Al5PAs4 (space group R3m), S substituting for P, 1 in 4; PBE; computed largest energy gap near the Fermi level: 1.034 eV; computed E_LUMO − E_HOMO: 0.000 eV
Ta2O5 (space group Pbam), neutral O vacancy (site 3 of 3), 28-atom cell; PBE0@PBE; computed largest energy gap near the Fermi level: 2.966 eV; computed E_LUMO − E_HOMO: 2.800 eV [measured: undoped Ta2O5 (phase not stated): band gap 3.9 eV]
MgZn3S3Te (space group P3m1), Sb on the Te site, 1 in 4; PBE0 (remark: doubtful); computed largest energy gap near the Fermi level: 0.551 eV; total magnetization of the cell: 0.000 μB; largest single-site spin moment (m_max): 0.000 μB
CuAu-ordered AlGaN2 (space group P-4m2), Zn on the Al site, 1 in 8; B3LYP; computed largest energy gap near the Fermi level: 3.482 eV; computed E_LUMO − E_HOMO: 0.000 eV; total magnetization of the cell: 1 μB; largest single-site spin moment (m_max): 0.121 μB
BeSe (space group P63mc), neutral Se-site vacancy, under -3% of biaxial strain in the (0001) plane, 36-atom cell; PBE; computed largest energy gap near the Fermi level: 2.363 eV; computed E_LUMO − E_HOMO: 2.363 eV [measured: undoped BeSe (adamantine, F-43m): band gap 4.3 eV (300 K)]
M'-YTaO4 (space group P2/c), Cl substituting for O (4-fold site), 1 in 16; WC; computed largest energy gap near the Fermi level: 3.415 eV; computed E_LUMO − E_HOMO: 0.305 eV [measured: YTaO4 (P2/c): optical gap 5.1 eV (at an unstated temperature, from absorption and luminescence, on a powder)]
WMoSe4 (space group P-6m2), neutral antisite Se on the Mo sublattice, 24-atom cell; vdW-DF-cx (remark: doubtful: the moment doesn't fit the electron count, so bands are partly filled on this k-mesh); computed largest energy gap near the Fermi level: 0.323 eV; computed E_LUMO − E_HOMO: 0.000 eV [measured: Mo0.5W0.5Se2 (monolayer, P63/mmc): optical gap 1.57 eV (monolayer, 300 K, photoluminescence)]
HfGe2SiO8 (space group Cmmm); LAK; computed largest energy gap near the Fermi level: 3.358 eV; computed E_LUMO − E_HOMO: 3.358 eV
MoSe2, nanosheet; PBE; computed largest energy gap near the Fermi level: 1.587 eV; computed E_LUMO − E_HOMO: 1.587 eV
BaCd2P2 (space group P-3m1), neutral Ba-site vacancy, 30-atom cell; PBEsol; computed largest energy gap near the Fermi level: 0.638 eV; computed E_LUMO − E_HOMO: 0.000 eV [measured: undoped BaCd2P2 (P-3m1): band gap 1.46 eV (powder, photoluminescence)]
alpha-quartz GeO2 (space group P3221), N substituting for O, 16.7% N; HSE06@PBE (remark: doubtful); computed largest energy gap near the Fermi level: 2.796 eV [measured: undoped GeO2 (hexagonal, quartz type, P3121): band gap 6.6 eV]
YSc2N3 (space group Pmmm); HSE06; computed largest energy gap near the Fermi level: 0.910 eV; computed E_LUMO − E_HOMO: 0.910 eV
gamma-GaSe (space group R3m), Br on the Se site (site 2 of 2), under -1.5% of biaxial strain in the (0001) plane, 12.5% Br; PBEsol; computed largest energy gap near the Fermi level: 0.599 eV; computed E_LUMO − E_HOMO: 0.000 eV [measured: undoped GaSe (R3m): band gap 2.1 eV (Photoluminescence)]
WMoS2Se2 (space group P-6m2), neutral Mo-site vacancy, 24-atom cell; HSEsol (remark: doubtful: the step to a band edge, which was taken from another method's bands, may not hold here); computed largest energy gap near the Fermi level: 0.293 eV; computed E_LUMO − E_HOMO: 0.263 eV [measured: WMoS2Se2 (alloy, P63/mmc): optical gap 1.74 eV (nanostructure, UV-Vis absorbance)]
HgZnO2 (space group P3m1), S on the O site (4-fold site), 1 in 18; PBE; computed largest energy gap near the Fermi level: 0.353 eV; computed E_LUMO − E_HOMO: 0.000 eV
YNbO4 (space group P2/c), neutral Y-site vacancy, 24-atom cell; HSE03; computed largest energy gap near the Fermi level: 1.955 eV; computed E_LUMO − E_HOMO: 0.989 eV; total magnetization of the cell: 3 μB; largest single-site spin moment (m_max): 0.481 μB [measured: undoped YNbO4 (C2/c): optical gap 4.3 eV (luminescence excitation spectrum)]
In2Al2P3As (space group Pm); r2SCAN+D3(BJ); computed largest energy gap near the Fermi level: 1.330 eV; computed E_LUMO − E_HOMO: 1.330 eV
Sb2STe2 (space group R3m), neutral Te-site vacancy (3-fold site), 35-atom cell; PBE+D3(BJ); computed largest energy gap near the Fermi level: 0.205 eV; computed E_LUMO − E_HOMO: 0.205 eV
Mg3SbBi (space group P3m1), under -0.8% of biaxial strain in the (0001) plane; HSE06; computed largest energy gap near the Fermi level: 0.690 eV; computed E_LUMO − E_HOMO: 0.690 eV
MgZnO2 (space group R-3m), N on the O site, 1 in 14; r2SCANh; computed largest energy gap near the Fermi level: 2.759 eV; computed E_LUMO − E_HOMO: 0.000 eV; total magnetization of the cell: 1 μB; largest single-site spin moment (m_max): 0.404 μB [measured: Mg0.5Zn0.5O (alloy): band gap 4.5 eV (film)]
theta-Al2O3 (space group C2/m), neutral O vacancy (site 2 of 3), 30-atom cell; HSE06@PBE; computed largest energy gap near the Fermi level: 4.770 eV; computed E_LUMO − E_HOMO: 4.770 eV [measured: undoped Al2O3 (θ, C2/m): band gap 7.4 eV]
wurtzite SnC, neutral antisite Sn on the C sublattice, 36-atom cell; r2SCANh; computed largest energy gap near the Fermi level: 1.115 eV; computed E_LUMO − E_HOMO: 1.115 eV
chalcopyrite CdSiAs2, In on the Cd site, 1 in 8; PBEsol; computed largest energy gap near the Fermi level: 0.400 eV; computed E_LUMO − E_HOMO: 0.000 eV [measured: undoped CdSiAs2 (I-42d): band gap 1.6 eV]
In4TeSeS2 (space group P3m1), Cl on the Te site, 1 in 4; PBE+D3(BJ); computed largest energy gap near the Fermi level: 0.382 eV; computed E_LUMO − E_HOMO: 0.000 eV